Calculated properties

Compound	Space group	System	Theory	Remark	Result	experiment
BeCN2	I-4m2, tetragonal	under 10 GPa	PBEsol	-	lowest optical phonon at the zone centre (negative if imaginary) 351.6 cm⁻¹	-
RbIBr2 (rubidium dibromoiodide)	P6_3/mmc, hexagonal	lattice parameters set to KIBr2 values	r²SCAN	without LO-TO splitting	highest zone-center phonon frequency 215 cm⁻¹	-
MgB2O4 (magnesium metaborate)	C2/c, monoclinic	-	PBEsol	-	shear modulus (Hill average) 91.79 GPa; Young's modulus (Hill average) 230.1 GPa; Poisson's ratio (Hill average) 0.253; longitudinal speed of sound in a polycrystal 9.154 km/s; transverse speed of sound in a polycrystal 5.262 km/s	-
Hf3CO2	I4/mmm	on the lattice of Hf3CN2	BEEF-vdW	-	density of states within about 0.2 eV of the Fermi level 0.362 states/eV per atom	-
Mg2N3Nb	Cmcm, orthorhombic	-	DD-r2SCANH	-	calculated band gap 2.98 eV	-
MgRhZn	Amm2, orthorhombic	-	HSE06	-	bulk modulus 116 GPa	-
C2MgNa2O6	R-3m, rhombohedral	-	PBEsol	without LO-TO splitting	highest zone-center phonon frequency 1465 cm⁻¹	-
AgGaSe4Sn	I-4, tetragonal	-	WC	-	volume 26.9 Å³ per atom	-
AuSbAs	P3m1	-	r²SCAN	-	density of states within about 0.2 eV of the Fermi level 0.407 states/eV per atom; mean Fermi velocity 10.41 10⁵ m/s	-
BaCO3 (barium carbonate)	R32, rhombohedral	lattice parameters set to SrCO3 values	HSE06	-	mean distance to the nearest neighbour 1.527 Å; mean distance from the Ba site to its 6 nearest neighbours 2.537 Å	-
AuSbSn	F-43m, cubic	-	MGGAC	doubtful	density of states within about 0.4 eV of the Fermi level 0.301 states/eV per atom	-
AlGa2P3	I-4m2, tetragonal	under 1.5 GPa	r²SCAN	-	lattice constant a 3.839 Å; lattice constant c 16.27 Å; density 3.593 g/cm³; mean distance to the nearest neighbour 2.349 Å; shortest distance from Al to its first shell of neighbours 2.350 Å; longest distance from Al to its first shell of neighbours 2.350 Å	-
Cd2SSe4TeZn4	P1, triclinic	-	Stillinger-Weber (force field)	-	bulk modulus 66 GPa	-
Pb5Si3	Amm2	-	r2SCAN+SOC	-	density of states within about 0.4 eV of the Fermi level 0.392 states/eV per atom	-
Ir2NiPt	I-4m2, tetragonal	(001) plane strained biaxially by +1.5%, remaining dimensions unchanged	HSE06	-	lowest optical phonon at the zone centre (negative if imaginary) 133.0 cm⁻¹	-
Fe2Si2Y	Fmmm, orthorhombic	-	GAM	-	volume 14.1 Å³ per atom	-
BGaTi	P-6m2, hexagonal	+1% (0001) biaxial strain	MACE-MPA-0 (machine-learned potential)	-	lowest optical phonon at the zone centre (negative if imaginary) 147.0 cm⁻¹	-
CsF6HgY	P312, trigonal	uniaxial [0001] strain of +2%	r²SCAN	-	energy relative to the unstrained cell 0.364 meV/atom; uniaxial stress, positive in tension 0.262 GPa	-
Ga5In2As4Sb3	R3m	-	PBEsol	-	formation energy -0.16 eV per atom	-
InTaO4 (indium tantalate)	C2/m, monoclinic	uniaxial [010] strain of -0.75%	PBEsol	without LO-TO splitting	highest zone-center phonon frequency 896 cm⁻¹	unstrained InTaO4 (P2/c): highest zone-centre phonon 829 cm⁻¹ (powder, Raman scattering)
PtV	Pm-3m, cubic	lattice parameters set to VRu values	BLYP	without LO-TO splitting	highest zone-center phonon frequency 179 cm⁻¹	-
AgZn2AlO4	I-42m	-	r²SCAN	-	calculated band gap 0.77 eV	-
SrOsRuO6	P312	-	PBEsol	-	lowest optical phonon at the zone centre (negative if imaginary) 104.9 cm⁻¹	-
CInLa2Ni	P4/mmm, tetragonal	-	HSE06	-	volume 22.6 Å³ per atom	-
MgCdS2	I-42d	-	AM05	-	formation energy -0.98 eV per atom	-
PbCd3Se2S2	C2	-	PBEsol	-	static dielectric constant 11.7	-
NbW	Cmme, orthorhombic	-	LDA	-	density of states within about 0.2 eV of the Fermi level 0.601 states/eV per atom; mean Fermi velocity 6.552 10⁵ m/s	-
Ba3Ga4Si4Sr	P-6m2, hexagonal	uniaxial [0001] strain of -1.5%	PBEsol	-	lowest optical phonon at the zone centre (negative if imaginary) 27.38 cm⁻¹	-
AlBIn4Ir4	C2/m, monoclinic	-	LDA	-	volume 16.3 Å³ per atom	-
AlLi2S3SeY	Pm, monoclinic	lattice parameters set to Li2YScSeS3 values	GW (G0W0 from r2SCAN)	-	calculated band gap 2.73 eV	-
Ge4ScZr	F-43m, cubic	-	PBEsol	-	lowest optical phonon at the zone centre (negative if imaginary) -66.47 cm⁻¹	-
Ge2MoTi3	P4/mmm, tetragonal	-	r2SCAN+rVV10	doubtful: it includes the strain energy of another functional's geometry	formation energy -0.46 eV per atom	-